Simulation summary

Calculations on a neutral C vacancy (next to 3 Si and 1 Sn) in SnSi4C5 (I-4) (30-atom cell, from the pure elements) with PBEsol yield a formation energy of 3.24 eV.
Calculations on Cd incorporated on the In sublattice in InSi₂TaO₈ (I4̄m2) (sublattice concentration 1/4) with PBE yield a substitution energy of 3.42 eV.
Calculations on NbAsP (C2/m) with PET-OMAD-S (machine-learned potential) yield a shear modulus (Hill average) of 87.36 GPa, a Young's modulus (Hill average) of 216.3 GPa, a Poisson's ratio (Hill average) of 0.238, a longitudinal speed of sound in a polycrystal of 6.195 km/s, a transverse speed of sound in a polycrystal of 3.632 km/s and an elastic Debye temperature of 469.8 K.
Calculations on GeSiO₄ (P2₁) with PBE0@PBE yield a calculated band gap of 6.88 eV.
Calculations on In₂NS (R3̄m) with PBE yield a density of states within about 0.4 eV of the Fermi level of 0.249 states/eV per atom.
With HSE06, we obtain for a two-dimensional crystal of CdI2-type SnSe₂ (layer number N = 1) a calculated smallest direct gap of 1.797 eV. As measured, bulk SnSe2 (CdI2 type (C6), P-3m1) has a smallest direct gap of 1.62 eV (direct transition, optical absorption).
Calculations on a (0001) slab of rhombohedral In₂O₃ (d_slab = 4.9 Å) with PBE0@PBE yield a calculated smallest direct gap of 3.304 eV. Measurements on In2O3 (Ia-3) find an optical gap of 3.75 eV (undoped).
Calculations on a (110) slab of Heusler FeCo₂In (d_slab = 4.2 Å) with PW91 (remark: doubtful: it includes the strain energy of another functional's geometry) yield a surface energy of 1.48 J/m2.
Calculations on a (112̄0) slab of SnGeSeTe (R3m) (d_slab = 14.9 Å) with vdW-DF-C09 (remark: doubtful: the k-points may have missed a band edge, or a crossing of bands) yield an ionization potential of 4.76 eV.
With PBEsol, we obtain for Cd₂TiSnO₆ (R3) a volume of 12.4 Å³/atom.
With r2SCAN, we obtain for neutral Al on the Ti site in TiAlC₂ (R3̄m) (28-atom supercell, referenced to the pure elements) (remark: doubtful: it includes the strain energy of another functional's geometry) a formation energy of 2.78 eV.
Calculations on the (001) surface of TiO2 (Pnma) (13.5 Å film) with rSCAN yield an ionization potential of 6.98 eV. When TiO2 (P42/mnm) is measured, the ionisation energy is 7.36 eV (single crystal, (001) face, photoelectron spectroscopy).